{"formula": "N1 Nb1 Ta1", "sg": "Cm", "xc": "WC", "density of states within about 0.2 eV of the Fermi level [states/eV per atom]": 0.372}
{"formula": "Gd2La5Pt16", "sg": "I-42m", "xc": "PBE+U", "lattice constant a [Å]": 7.823, "lattice constant c [Å]": 15.54}
{"formula": "PtBrCl", "sg": "Cc", "case": "+0.5% biaxial strain in the (010) plane", "xc": "rev-vdW-DF2", "remark": "doubtful", "hole mass (harmonic mean over directions) [m_e]": 1.721}
{"formula": "Mg2ZnO3", "sg": "C2/m", "case": "C2/m order with 44% unlike pairs", "xc": "r2SCAN meta-GGA", "energy of formation [eV per atom]": -2.5}
{"formula": "Cl5 Cs3 K2", "sg": "P4/mmm", "xc": "r2SCAN+D4", "calculated smallest direct gap [eV]": 5.685}
{"formula": "wurtzite HgS", "sg": "P6_3mc", "experimental value": "HgS (P3121): highest zone-centre phonon 342 cm⁻¹ (Raman and infrared spectroscopy)", "xc": "DFT (PBE)", "remark": "without LO-TO splitting", "top optical phonon [cm⁻¹]": 264}
{"formula": "Au1 Ni1", "sg": "C2/m", "xc": "DFT (PBEsol)", "lattice constant a [Å]": 9.216, "lattice constant b [Å]": 2.766, "lattice constant c [Å]": 4.482, "density [g/cm³]": 15.53, "mean distance to the nearest neighbour [Å]": 2.536, "β of the conventional cell [°]": 106.8}
{"formula": "Al1 Ga1 N2", "sg": "Pmn2_1", "case": "under uniaxial strain of +1.2% in the [100] direction", "xc": "WC", "hole mass (harmonic mean over directions) [m_e]": 0.563}
{"formula": "W2CoPt", "sg": "Pmm2", "case": "at 8 GPa", "xc": "revTPSS", "density of states within about 0.2 eV of the Fermi level [states/eV per atom]": 0.538, "mean Fermi velocity [10⁵ m/s]": 4.704}
{"formula": "Hg1 O14 P4 V2", "sg": "P-1", "xc": "r2SCAN meta-GGA", "longest distance from V to its first shell of neighbours [Å]": 2.089}
{"formula": "Cl2 Nb1 S2", "sg": "C2/m", "case": "-2.4% uniaxial deformation along [100], cell otherwise fixed", "xc": "PBE+D3(BJ)", "energy relative to the unstrained cell [meV/atom]": 4.118, "uniaxial stress, positive in tension [GPa]": -2.099}
{"formula": "Ga5Sb4Bi", "sg": "Cm", "xc": "r2SCAN+rVV10", "remark": "doubtful: it includes the strain energy of another functional's geometry", "energy of formation [eV per atom]": -0.1}
{"formula": "Ba1 O6 Pb1 Zr2", "sg": "P4/mmm", "case": "+1.6% uniaxial deformation along [001], cell otherwise fixed", "xc": "DFT (PBEsol)", "remark": "doubtful", "mean electron mass [electron masses]": 0.89}
{"formula": "Al9 Nb3 Ti4", "sg": "P4/mmm", "case": "(001) in-plane biaxial strain of -1%", "xc": "PET-OMAD-S (machine-learned potential)", "energy relative to the unstrained cell [meV/atom]": 1.784, "mean in-plane stress, positive in tension [GPa]": -1.541}
{"formula": "Ba2TiPbO6", "sg": "P4/mmm", "case": "at 15 GPa", "xc": "DFT (PBE)", "lattice constant a [Å]": 4.065, "lattice constant c [Å]": 8.077, "density [g/cm³]": 7.784, "mean distance to the nearest neighbour [Å]": 2.141, "shortest distance from O to its first shell of neighbours [Å]": 1.884, "longest distance from O to its first shell of neighbours [Å]": 2.033}
{"formula": "LiZnF3", "sg": "Cmcm", "xc": "DFT (PBE)", "volume [Å³ per atom]": 11}